DFT results

Q: What does revPBE+D3(BJ) give for AlGaSb2 (P-4m2)?
A: The V/N is 28 A^3/atom.

Experimentally, unstrained Li3Sb (Fm-3m) has a volume of 17.64 Å³/atom (diffraction).
Task: estimate the PBEsol+D3(BJ) result for cubic lithium antimonide (No. 225) (uniaxial strain ∥ [111]: -1.5%).
Answer: V/N 16 A^3/atom

Task: estimate the DFT (PBE) result for zinc blende beryllium sulfide (No. 216).
Answer: V/N 15 A^3/atom

Q: What does DFT (r2SCAN) give for tetragonal HfNbC₂ (No. 123) ((1,1) superlattice)?
A: The V/N is 12 A^3/atom.

Q: What does rigid-ion Morse (force field) give for tetragonal CaZnO₂ (No. 141)?
A: The V/N is 12 A^3/atom.

Q: What does DFT (r2SCAN) give for Ba2NCl (R-3m)?
A: The V/N is 28 A^3/atom.

Experimentally, Mo2N (I41/amd) has a volume of 11.76 Å³/atom (diffraction).
Task: estimate the PET-OMat-S (machine-learned potential) result for tetragonal dimolybdenum nitride (No. 136).
Answer: V/N 12 A^3/atom

Task: estimate the DFT (LDA) result for zinc blende aluminum phosphide (uniaxial strain ∥ [001]: +2.4%).
Answer: V/N 20 A^3/atom

Experiment gives Ca (Fm-3m) a volume of 43.34 Å³/atom (diffraction).
Task: estimate the DFT (PBEsol) result for fcc calcium.
Answer: V/N 41 A^3/atom

Task: estimate the DFT (r2SCAN) result for cubic RuRhAgTi (No. 216).
Answer: V/N 15 A^3/atom

In the lab, KLiTe (P4/nmm) at ambient pressure shows a volume of 30.12 Å³/atom (diffraction).
Task: estimate the PET-OMat-S (machine-learned potential) result for tetragonal KLiTe (No. 129) (at 4 gigapascals).
Answer: V/N 26 A^3/atom

In experiments on YB2 (P6/mmm), the volume is 12.12 Å³/atom (diffraction).
Q: What does DFT (PBE) give for AlB2-type YB2 (P6/mmm)?
A: The V/N is 12 A^3/atom.

Q: What does PET-OMat-S (machine-learned potential) give for cubic BaZn (No. 221)?
A: The V/N is 35 A^3/atom.

Task: estimate the MACE-MPA-0 (machine-learned potential) result for tetragonal PtAlCu₂ (No. 119).
Answer: V/N 13 A^3/atom

Task: estimate the PET-OMAD-S (machine-learned potential) result for cubic B₄As₃N (No. 215).
Answer: V/N 11 A^3/atom

Measurements on Hf (P63/mmc) find a volume of 22.38 Å³/atom (diffraction).
Q: What does PET-OMat-S (machine-learned potential) give for hcp Hf (P63/mmc)?
A: The V/N is 22 A^3/atom.

Experiment gives RbCl (Fm-3m) a volume of 35.63 Å³/atom (diffraction).
Q: What does DFT (PBEsol) give for B1 rubidium chloride?
A: The V/N is 35 A^3/atom.

Task: estimate the DFT (PBE) result for tetragonal HfSiC₂ (No. 115) (uniaxial strain ∥ [100]: -2%).
Answer: V/N 13 A^3/atom

Task: estimate the DFT (PBEsol) result for tetragonal CaPd₂P₂ (No. 139).
Answer: V/N 16 A^3/atom

Experimentally, unstrained HfRh3 (Pm-3m) has a volume of 14.96 Å³/atom (diffraction).
Task: estimate the DFT (PBEsol) result for cubic HfRh₃ (No. 221) (biaxially strained by -3.6% in the (001) plane).
Answer: V/N 14 A^3/atom

Q: What does DFT (PBE) give for L12 trinickel silicide (uniaxial strain ∥ [110]: -1.6%)?
A: The V/N is 11 A^3/atom.

Experimentally, Cu (Fm-3m) at ambient pressure has a volume of 11.81 Å³/atom (diffraction).
Task: estimate the EAM (force field) result for fcc copper (at 1.5 gigapascals).
Answer: V/N 12 A^3/atom

Measurements on unstrained Li3P (P63/mmc) find a volume of 14.63 Å³/atom (167 K, diffraction).
Q: What does DFT (PBEsol) give for hexagonal lithium phosphide (No. 194) (biaxially strained by +0.5% in the (112̄0) plane)?
A: The V/N is 14 A^3/atom.

As measured, LaH2 (Fm-3m) has a volume of 15.17 Å³/atom (diffraction).
Q: What does PET-OMAD-S (machine-learned potential) give for fluorite-type LaH2 (Fm-3m)?
A: The V/N is 15 A^3/atom.